Calculated properties

SCAN run on lithium fluoride (space group Fm-3m, No. 225) finished: computed smallest direct gap = 10.09 eV; vs expt.: band gap 14.4 eV
LDA run on rock-salt lithium iodide finished: computed smallest direct gap = 4.503 eV; vs expt.: band gap 6.1 eV (NaCl structure)
PBE0@PBE run on A-lanthanum(III) oxide, at 2.5 GPa finished: computed smallest direct gap = 6.547 eV; vs expt.: La2O3 (C-form, Ia-3): optical gap 5.6 eV (film, onset of strong absorption, UV absorption edge)
PBE+D3 run on wurtzite zinc(II) oxide, at 12 GPa finished: computed smallest direct gap = 0.861 eV; vs expt.: ZnO (P63mc) at ambient pressure: band gap 3.4 eV (0 K)
PBE run on zinc-blende BeSe (space group F-43m) finished: computed smallest direct gap = 4.207 eV; vs expt.: smallest direct gap 5.5 eV (zincblende, direct gap at zone centre)
HSE06@PBE run on quartz (silicon dioxide) (space group P3121, No. 152), +2.4% biaxial strain in the (0001) plane finished: computed smallest direct gap = 7.855 eV; vs expt.: unstrained SiO2 (P42/mnm): optical gap 8.75 eV (single crystal, 290 K, optical absorption threshold)
PBE0@PBE run on Al2GaN3 (space group I4/mmm, No. 139), -2.25% biaxial strain in the (100) plane, other dimensions held finished: computed smallest direct gap = 5.741 eV; vs expt.: Al2GaN3 (alloy, P63mc): band gap 4.87 eV (film, optical transmittance and reflectance)
PBEsol run on CsCl-type caesium bromide (space group Pm-3m, No. 221), at 4 GPa finished: computed smallest direct gap = 4.400 eV; vs expt.: CsBr (CsCl type, Pm-3m) at ambient pressure: band gap 7.3 eV (mostly low-temperature values)
PBEsol run on K2NiF4-type dibarium stannate, +1.6% uniaxial strain along [001] finished: computed smallest direct gap = 3.022 eV
GLLB-SC run on InAlPAs (space group P3m1), +1.2% biaxial strain in the (0001) plane finished: computed smallest direct gap = 2.128 eV
r2SCAN run on MgGeO2 (space group R-3m, No. 166), on the lattice of MgGeN2 finished: computed smallest direct gap = 2.021 eV
PBE run on chromatite (calcium chromate(VI)) finished: computed smallest direct gap = 2.279 eV
LDA run on NaNbN2 (space group R-3m) finished: computed smallest direct gap = 1.288 eV
PBEsol run on antifluorite dipotassium selenide finished: computed smallest direct gap = 2.297 eV
HSE06@PBE run on diberyllium carbide (space group Fm-3m, No. 225), +3% biaxial strain in the (001) plane finished: computed smallest direct gap = 4.495 eV
PBE0 run on rock-salt barium sulphide (space group Fm-3m, No. 225), -0.75% biaxial strain in the (111) plane finished: computed smallest direct gap = 4.105 eV; vs expt.: unstrained BaS (NaCl structure, Fm-3m): smallest direct gap 3.94 eV (2 K, at X)
r2SCAN run on hexagonal Li3P (space group P63/mmc), +1.5% biaxial strain in the (11-20) plane, other dimensions held finished: computed smallest direct gap = 2.506 eV
PBE0@PBE run on zinc-blende gallium(III) phosphide (space group F-43m, No. 216), at 1 GPa finished: computed smallest direct gap = 3.591 eV; vs expt.: GaP (F-43m) at ambient pressure: smallest direct gap 2.74 eV
PBEsol0 run on GaInPAs (space group R3m, No. 160) finished: computed smallest direct gap = 1.725 eV
GW (G0W0 from PBE) run on HgBeS2 (space group R3m, No. 160) finished: computed smallest direct gap = 1.686 eV
HSE06@PBE run on CuAu-ordered GaAlN2 (space group P-4m2), -0.5% biaxial strain in the (001) plane finished: computed smallest direct gap = 4.195 eV
PBE0@PBE run on ZnMgSe2 (space group R3m, No. 160) finished: computed smallest direct gap = 3.375 eV
LDA run on half-Heusler NiTiSi, at 5 GPa finished: computed smallest direct gap = 1.245 eV
HSE06@PBE run on NaNCO (space group R3m, No. 160), at 8 GPa finished: computed smallest direct gap = 6.368 eV